Simulation summary

Formula; Space group; Case; lab value; Theory; Remark; Result
Cu₃TeS₃Cl; No. 160; -; -; DFT (r2SCAN); doubtful; static dielectric constant κ 11.4
Ga4N3P; P-43m; -; -; DFT-PBEsol; -; ΔHf -0.33 eV atom⁻¹
CoPdFe; I4mm; -; -; DFT-PBE; -; magnetization M 1.64 μB/atom
NbTi₂Hf₃N₆; No. 38; +3% uniaxial deformation along [100]; -; DFT (r2SCAN); -; DOS near EF (about ±0.4 eV) 0.375 states/eV per atom
AlB2N3; C2/m; at 1.5 GPa; -; r2SCAN+rVV10; -; mean atomic volume 9.9 Å3/atom
Sn₂SiGeO₈; No. 71; -; -; DFT-PBEsol; -; mean atomic volume 10.4 Å3/atom
2H-zinc sulphide; -; -1.2% uniaxial deformation along [112̄0]; unstrained ZnS (P63mc): volume = 19.81 Å³/atom (diffraction); PET-OMAD-S (machine-learned potential); -; mean atomic volume 19.1 Å3/atom
Ni₆SbTe₂; No. 107; +2.25% [001]/[100] shear strain; -; DFT-PBE; -; DOS near EF (about ±0.2 eV) 0.712 states/eV per atom